Crystal  Symmetry  System  experimental value  Method  Cell volume per atom [Å3/atom]
HgInSe  P-6m2  -  -  DFT-LDA  27.3
hexagonal ZnTe  P63mc, no. 186  -  volume 27.59 Å³/atom (diffraction)  GGA-PBEsol  27.9
tetragonal NbPd6Sb  P4/mmm, no. 123  -  -  PET-OMAD-S (machine-learned potential)  15.5
tetragonal Mg3SnS4  P4/mmm, no. 123  -  -  DFT-LDA  19.2
rhombohedral Sr2AuO2Cl  R-3m, no. 166  -  -  vdW-DF2  23.7
orthorhombic SrAuSb  Amm2, no. 38  -  SrAuSb (P63/mmc): volume 27.40 Å³/atom (diffraction)  DFT-LDA  27.0
tetragonal WCuNi2  I-4m2, no. 119  -  -  r2SCAN meta-GGA  11.9
trigonal Cd3Ga3Te2SeI3  P31m, no. 157  -  -  r²SCAN+D3(BJ)  32.3
cubic Rb2CsRhF6  Fm-3m, no. 225  -  -  MS1  21.4
tetragonal IrNiPb4  P4/mmm, no. 123  -  -  HISS  23.2
monoclinic ZnCdSn3O8  Cm, no. 8  uniaxial [010] strain of +1%  -  PBEsol+D3(BJ)  13.1
MgBe4CdTe6  P3  -  -  r2SCAN meta-GGA  26.3